formula & symmetry & functional & remark & volume [Å³ per atom] & measured \\
\hline
Sc$_2$CoIn & No. 123 & DFT-r2SCAN & - & 19.2 & - \\
Mg$_3$La$_3$Ir$_2$Au & No. 189 & DFT-PBEsol & - & 22.5 & - \\
Ba$_3$Nb$_2$TiO$_9$ & No. 164 & SevenNet-l3i5 (machine-learned potential) & - & 14.0 & - \\
MoIr$_8$ & No. 139 & PET-MAD-S 1.6 (machine-learned potential) & - & 14.4 & - \\
Nb2Pd & I4/mcm & DFT-PBEsol & - & 17.0 & - \\
Ca$_5$NbO$_6$ & No. 12 & DFT-r2SCAN & - & 13.1 & - \\
PdPtGe & No. 119 & PET-MAD-S 1.6 (machine-learned potential) & - & 16.4 & - \\
Ba$_3$Hg$_2$P$_4$ & No. 12 & PET-OMAD-S (machine-learned potential) & - & 26.7 & - \\
CrW5B8 & C2 & DFT-PBEsol & - & 9.3 & - \\
Fe$_2$CoNi$_3$ & No. 65 & r²SCAN+rVV10 & - & 10.9 & - \\
W2MoS4Te2 & Cm & PET-OMat-S+D3(BJ) (machine-learned potential) & - & 19.8 & - \\
Ti$_3$VO$_8$ & No. 71 & SevenNet-l3i5 (machine-learned potential) & - & 10.6 & - \\
Ba$_3$AsClBr$_2$ & No. 123 & TM & - & 39.5 & - \\
Ag2GeTe3 & Cmc21 & DFT-PBEsol & - & 30.3 & - \\
WMoS4 & Cmm2 & PET-MAD-S 1.6+D3(BJ) (machine-learned potential) & - & 17.9 & - \\
TaCo$_3$ & No. 139 & EAM (force field) & - & 12.3 & TaCo3 (Pm-3m): volume 12.36 Å³/atom (diffraction) \\
GdHg & No. 221 & DFT-PBEsol & - & 25.1 & volume 25.72 Å³/atom (diffraction) \\
Nb$_2$Ir$_3$Co$_3$ & No. 38 & DFT-PBEsol & - & 13.3 & - \\
Sr4PSbI2 & P2/m & TM & - & 36.4 & - \\
Ta$_4$InSnC$_2$ & No. 38 & DFT-r2SCAN & - & 15.6 & - \\
SnGeSeTe & Pm & r²SCAN+rVV10 & - & 27.8 & - \\
Cu$_4$Mo$_3$WO$_{14}$ & No. 1 & DFT-PBEsol & doubtful: the cell isn't fully relaxed & 12.2 & - \\
Hf$_2$ZrSe$_6$ & No. 12 & PET-OMAD-S+D3(BJ) (machine-learned potential) & - & 22.5 & - \\
Mn6SiGe3 & R3m & DFT-r2SCAN & - & 14.6 & - \\
Sr$_2$Ag$_4$Te$_3$S & No. 38 & BEEF-vdW & - & 27.8 & - \\
Ti$_2$NbSb & No. 123 & DFT-r2SCAN & - & 18.1 & - \\
Ti$_5$Mn$_4$Ru & No. 123 & PET-OMat-S (machine-learned potential) & - & 13.6 & - \\
MgCdZnS3 & Imm2 & PET-OMat-S+D3(BJ) (machine-learned potential) & - & 22.2 & - \\
Ta$_2$WMoO$_{11}$ & No. 160 & optB88-vdW & - & 15.4 & - \\
Ti$_3$V$_2$N$_4$ & No. 12 & DFT-PBEsol & - & 9.8 & - \\
CaMnOS & No. 36 & DFT-r2SCAN & not the ground state & 18.4 & - \\
CoAuIn3 & P3m1 & PET-OMat-S (machine-learned potential) & - & 20.2 & - \\